Computed values

[PBEsol] Cr3MnSe4 [P2/m] (remark: not the ground state): formation energy = -0.3 eV atom⁻¹
[PBEsol] HfZrMo2N4 [Cm]: formation energy = -1.2 eV atom⁻¹
[LDA] Ni2AgIn3 [Cmmm]: formation energy = -0.2 eV atom⁻¹
[TPSS] BaPbRu2O6 [Imm2] (remark: doubtful: it includes the strain energy of another functional's geometry): formation energy = -1.4 eV atom⁻¹
[r2SCAN] Mn2CrO4 [C2/c]: formation energy = -2.2 eV atom⁻¹
[MACE-MPA-0 (machine-learned potential)] Ta2Nb3N5 [C2/m]: formation energy = -1.0 eV atom⁻¹
[PBE] TaI4 [P4/mcc] (remark: doubtful: it includes the strain energy of another functional's geometry): formation energy = -0.5 eV atom⁻¹
[PBEsol] YSc6InN8 [C2/m]: formation energy = -1.7 eV atom⁻¹
[SCAN] TaCu [P-6m2]: formation energy = 0.3 eV atom⁻¹
[LDA] As2I2F11 [C2] (remark: doubtful: it includes the strain energy of another functional's geometry): formation energy = -2.0 eV atom⁻¹
[r2SCAN] GeSc4Te7 [P-3m1] (remark: doubtful: it includes the strain energy of another functional's geometry): formation energy = -1.2 eV atom⁻¹
[SCAN] HfO2 [I41/amd] (remark: doubtful: it includes the strain energy of another functional's geometry): formation energy = -3.5 eV atom⁻¹; vs experiment: HfO2 (phase not stated): formation enthalpy = -3.956 eV/atom (298 K)
[PBEsol] Pt2GeSi [Pmma] (remark: doubtful: it includes the strain energy of another functional's geometry): formation energy = -0.5 eV atom⁻¹
[PBE] MgCu2TiO4 [P-6m2]: formation energy = -1.6 eV atom⁻¹
[SevenNet-l3i5 (machine-learned potential)] HfSiO4 [P2]: formation energy = -3.0 eV atom⁻¹; vs experiment: HfSiO4 (I41/amd): formation enthalpy = -3.542 eV/atom (powder, 298 K, drop solution calorimetry)
[MACE-MPA-0 (machine-learned potential)] TaRuC2 [P-6]: formation energy = 0.4 eV atom⁻¹